Calculated properties

PtNiCuAl3 (P4mm) | HSEsol | computed VBM–CBM gap 0.00 eV
palladium diselenide (PdSe2) (P21/c, No. 14) | vdW-DF3-opt2 | V/N 21.7 Å^3/atom [experiment: PdSe2 (Pbca): volume = 21.20 Å³/atom (diffraction)]
Ti2Ru3Al (P4/mmm), +3.6% biaxial strain in the (001) plane | r2SCAN meta-GGA | electronic DOS in a window of about ±0.2 eV centered on the Fermi energy 0.458 states/eV per atom | total energy per atom referenced to zero strain 48.96 meV atom⁻¹ | mean in-plane stress σ∥ (positive = tensile) 14.83 GPa
Ca4Au4AsP3 (Imm2) | r2SCAN meta-GGA | polycrystalline shear modulus in the Voigt-Reuss-Hill approximation 38.06 GPa | isotropic Young's modulus in the Voigt–Reuss–Hill (VRH) scheme 97.72 GPa | maximum zone-centre vibrational frequency of the computational cell 312.0 cm⁻¹ | Hill-averaged Poisson ratio 0.284 | longitudinal sound velocity vl (polycrystalline) 4.162 km/s | shear sound speed (polycrystalline) 2.286 km/s
CaLaZnCu (P3m1) | HSE03+SOC (remark: doubtful) | average Fermi velocity 2.511 10⁵ m/s
black P (Cmce), +1.5% shear strain between [100] and [001] | rVV10 (remark: without LO-TO splitting) | highest-frequency Γ mode without LO–TO splitting 453 cm⁻¹ [experiment: unstrained P (orthorhombic A17 black phosphorus, Cmce): highest zone-centre phonon = 467 cm⁻¹ (Raman)]
Hf3Ni2Ga (P4/mmm) | HSE06 hybrid DFT | frequency of the lowest Γ-point optical mode (negative values denote imaginary frequencies) 27.50 cm⁻¹
ZrRhPdCu (Pmmm, No. 47) | PET-OMAD-S (machine-learned potential) | formation enthalpy -0.66 eV/atom
InAlP2 (I-42d, No. 122), under biaxial strain of +1.5% in the (001) plane | DFT-LDA | computed VBM–CBM gap 1.38 eV [experiment: Al0.5In0.5P (alloy, F-43m): smallest direct gap = 2.61 eV (film, 6e+17 carriers per cm³, p-type cladding layer in laser structure, photoreflectance)]
Ca2Au (Cmce, No. 64), +1% [100] uniaxial strain | HSE06 hybrid DFT (remark: without LO-TO splitting) | highest-frequency Γ mode without LO–TO splitting 174 cm⁻¹
TaTi3CN3 (P-6m2, No. 187) | DFT (PBEsol) | ρ 6.851 g/cc | mean nearest-neighbour distance 2.045 angstrom | a 3.543 angstrom | c 8.442 angstrom | average distance from the Ti site to its 4 nearest neighbors 2.054 angstrom
BeCdSe2 (P-4m2), on the lattice of BeZnSe2 | r2SCAN meta-GGA (remark: without LO-TO splitting) | highest-frequency Γ mode without LO–TO splitting 536 cm⁻¹
PbGe7 (P3m1, No. 156) | MS-B86bl (remark: doubtful: it includes the strain energy of another functional's geometry) | formation enthalpy 0.12 eV/atom
SrZn2GaSi (I4mm, No. 107) | r2SCAN meta-GGA | a 4.270 angstrom | c 10.67 angstrom | ρ 5.398 g/cc | mean nearest-neighbour distance 2.669 angstrom
ZrCu2Si2 (Fmmm, No. 69) | HSE06 hybrid DFT | computed VBM–CBM gap 0.00 eV
Ga2AlAs3 (C222, No. 21) | PET-MAD-S 1.6+D3(BJ) (machine-learned potential) | formation enthalpy -0.49 eV/atom